Computed values

C20H18N2O2S2 (P-1) by r²SCAN+rVV10 shifted to the HSE06 gap → static refractive index n(0) 2.04, high-frequency dielectric constant 4.16, real refractive index (589 nm) 2.34, birefringence in the long-wavelength limit 0.539, Δn at 589 nm 0.698, threshold energy for direct absorption of 1 per micrometer 1.97 eV
Zn3AsAt3 (Pm) by r²SCAN shifted to the HSE06 gap + spin-orbit coupling → static refractive index n(0) 2.66, high-frequency dielectric constant 7.08, real refractive index (589 nm) 2.89, birefringence in the long-wavelength limit 0.049, Δn at 589 nm 0.048, threshold energy for direct absorption of 1 per micrometer 1.30 eV
CaAgSb (F-43m) by r²SCAN+rVV10 shifted to the HSE06 gap → static refractive index n(0) 3.64, high-frequency dielectric constant 13.2, real refractive index (589 nm) 4.29, threshold energy for direct absorption of 1 per micrometer 1.00 eV, calculated absorption onset relative to the band gap 0.43 eV, threshold energy for direct absorption of 10 per micrometer 1.56 eV
SbBO3 (C2/c) by r²SCAN+rVV10 shifted to the HSE06 gap → static refractive index n(0) 1.90, high-frequency dielectric constant 3.61, real refractive index (589 nm) 1.95, birefringence in the long-wavelength limit 0.086, Δn at 589 nm 0.096, νd 28
Mg4W2O9 (C2/c) by r²SCAN+U shifted to the HSE06 gap → static refractive index n(0) 2.05, high-frequency dielectric constant 4.22, real refractive index (589 nm) 2.14, birefringence in the long-wavelength limit 0.044, Δn at 589 nm 0.133, threshold energy for direct absorption of 1 per micrometer 1.91 eV
Sr11LaFe6Mo6O36 (P1) by r²SCAN+U shifted to the HSE06 gap → static refractive index n(0) 2.52, high-frequency dielectric constant 6.33, real refractive index (589 nm) 2.17, birefringence in the long-wavelength limit 0.077, Δn at 589 nm 0.332, threshold energy for direct absorption of 1 per micrometer 1.35 eV
NaCdPSe4 (I-4) by r²SCAN+rVV10 shifted to the HSE06 gap → static refractive index n(0) 2.23, high-frequency dielectric constant 4.98, real refractive index (589 nm) 2.36, birefringence in the long-wavelength limit 0.144, Δn at 589 nm 0.155, νd 12
C11H11BrN2O2S (P-1) by r²SCAN+rVV10 shifted to the HSE06 gap → static refractive index n(0) 1.81, high-frequency dielectric constant 3.27, real refractive index (589 nm) 1.87, birefringence in the long-wavelength limit 0.326, Δn at 589 nm 0.380, νd 18
ScUS3 (Cmcm) by r²SCAN shifted to the HSE06 gap → static refractive index n(0) 5.25, high-frequency dielectric constant 27.5, real refractive index (589 nm) 2.61, birefringence in the long-wavelength limit 2.785, Δn at 589 nm 0.369, threshold energy for direct absorption of 1 per micrometer 0.22 eV
GaCrTeO6 (P42nm) by r²SCAN+U shifted to the HSE06 gap → static refractive index n(0) 2.02, high-frequency dielectric constant 4.09, real refractive index (589 nm) 2.07, birefringence in the long-wavelength limit 0.122, Δn at 589 nm 0.127, νd 34
ZnSO4·4H2O (P21/c) by r²SCAN+rVV10 shifted to the HSE06 gap → static refractive index n(0) 1.55, high-frequency dielectric constant 2.40, real refractive index (589 nm) 1.56, birefringence in the long-wavelength limit 0.018, Δn at 589 nm 0.018, νd 85
RbTiVBr6 (C2/c) by r²SCAN+U+rVV10 shifted to the HSE06 gap → static refractive index n(0) 1.84, high-frequency dielectric constant 3.37, real refractive index (589 nm) 1.95, birefringence in the long-wavelength limit 0.050, Δn at 589 nm 0.139, threshold energy for direct absorption of 1 per micrometer 2.23 eV
SrCoOsO6 (P312) by r²SCAN+U shifted to the HSE06 gap → static refractive index n(0) 2.50, high-frequency dielectric constant 6.25, real refractive index (589 nm) 2.94, birefringence in the long-wavelength limit 0.309, Δn at 589 nm 0.088, threshold energy for direct absorption of 1 per micrometer 1.76 eV
NaLa2BiO6 (P21/c) by r²SCAN shifted to the HSE06 gap → static refractive index n(0) 2.03, high-frequency dielectric constant 4.11, real refractive index (589 nm) 2.08, birefringence in the long-wavelength limit 0.043, Δn at 589 nm 0.044, νd 26
RbTbCdTe3 (Cmcm) by r²SCAN+rVV10 shifted to the HSE06 gap → static refractive index n(0) 2.57, high-frequency dielectric constant 6.58, real refractive index (589 nm) 2.86, birefringence in the long-wavelength limit 0.150, Δn at 589 nm 0.264, threshold energy for direct absorption of 1 per micrometer 2.35 eV
Rb2AgF6 (C2/m) by r²SCAN shifted to the HSE06 gap → static refractive index n(0) 1.75, high-frequency dielectric constant 3.08, real refractive index (589 nm) 1.86, birefringence in the long-wavelength limit 0.120, Δn at 589 nm 0.222, threshold energy for direct absorption of 1 per micrometer 2.50 eV
LiCrP2O7 (lithium chromium pyrophosphate) (C2) by r²SCAN+U shifted to the HSE06 gap → static refractive index n(0) 1.72, high-frequency dielectric constant 2.97, real refractive index (589 nm) 1.74, birefringence in the long-wavelength limit 0.030, Δn at 589 nm 0.031, νd 53
CsH4F5 (I41/a) by r²SCAN shifted to the HSE06 gap → static refractive index n(0) 1.32, high-frequency dielectric constant 1.73, real refractive index (589 nm) 1.32, birefringence in the long-wavelength limit 0.001, Δn at 589 nm 0.001, νd 110
C42H18F8O4 (P-1) by r²SCAN+rVV10 shifted to the HSE06 gap → static refractive index n(0) 2.06, high-frequency dielectric constant 4.23, real refractive index (589 nm) 2.14, birefringence in the long-wavelength limit 0.733, Δn at 589 nm 1.423, threshold energy for direct absorption of 1 per micrometer 1.66 eV
Cs3La3HfS8 (R-3m) by r²SCAN+rVV10 shifted to the HSE06 gap → static refractive index n(0) 2.17, high-frequency dielectric constant 4.69, real refractive index (589 nm) 2.28, birefringence in the long-wavelength limit 0.121, Δn at 589 nm 0.157, νd 12
CsRb4F5 (C2/m) by r²SCAN shifted to the HSE06 gap → static refractive index n(0) 1.45, high-frequency dielectric constant 2.12, real refractive index (589 nm) 1.46, birefringence in the long-wavelength limit 0.001, Δn at 589 nm 0.001, νd 88
C14H16CoO9 (P-1) by r²SCAN+rVV10 shifted to the HSE06 gap → static refractive index n(0) 1.72, high-frequency dielectric constant 2.95, real refractive index (589 nm) 1.75, birefringence in the long-wavelength limit 0.373, Δn at 589 nm 0.410, νd 33
BaNpO4(OH)·H2O (P-1) by r²SCAN shifted to the HSE06 gap + spin-orbit coupling → static refractive index n(0) 1.84, high-frequency dielectric constant 3.39, real refractive index (589 nm) 1.88, birefringence in the long-wavelength limit 0.209, Δn at 589 nm 0.224, νd 27
spinel cadmium chromium sulfide by r²SCAN shifted to the HSE06 gap → static refractive index n(0) 2.74, high-frequency dielectric constant 7.52, real refractive index (589 nm) 3.08, threshold energy for direct absorption of 1 per micrometer 2.50 eV, calculated absorption onset relative to the band gap 0.52 eV, threshold energy for direct absorption of 10 per micrometer 2.72 eV; vs experimental value: refractive index = 2.84 (polycrystal, at 10000 nm, hot-pressed), electronic permittivity = 7.6 (polycrystal, 295 K, far-infrared spectra)